Computed values

compound, symmetry, case, experimental value, theory, remark, result
Al5In3O12, P1, -, -, PBEsol, -, ΔEf -2.51 eV/atom
β-WP2, -, -, "a = 3.164, c = 4.98 Å (orthorhombic Cmc2_1, powder X-ray diffraction, on the paper's own axes)", PBE, -, lattice parameter a 3.188 Å; cell length b 11.21 Å; cell length c 5.003 Å
Li2Mg3As2S, P4/mmm, "Sb substituting for As, 1 in 8", -, AM05, -, mean density of states in a window of roughly ±0.4 eV centred on EF 0.171 states/eV per atom
diamond-cubic Ge, Fd-3m, "(111) surface, 9.8 Å film, hydrogen-capped", -, PBEsol, -, ionization energy 4.47 eV
In3AgNa2S6, No. 12, -, -, r2SCAN, -, "calculated direct gap Eg,dir 1.323 eV"
Zn4MgLi3Ca2Ba2, No. 6, -, -, SevenNet-0 (machine-learned potential), -, volume per atom 26.4 Å³ per atom
PbSi4CGe4, Imm2, -, -, LDA, doubtful, mean density of states in a window of roughly ±0.4 eV centred on EF 0.143 states/eV per atom
SnSi5(010) surface, No. 44, "17.8 Å film, hydrogen-capped", -, HSE06, -, "calculated direct gap Eg,dir 1.116 eV"
Bi2Nb3Ti3(10-10) surface, No. 155, 10.8 Å film, -, PBEsol, -, work function φ 3.72 eV
GaInTe2, No. 166, "neutral missing Ga atom, 28-atom cell, from the pure elements", -, PET-OMAD-S (machine-learned potential), -, defect formation energy 0.38 eV
Hf2TiCN2, P3m1, "B substituting for C, 1 in 4", -, MACE-MPA-0 (machine-learned potential), -, substitution energy E_sub 1.05 eV
MgS, -, "(001) film, about 10 Å thick, with Cd for the outermost Mg", -, PBE, -, calculated Eg 0.37 eV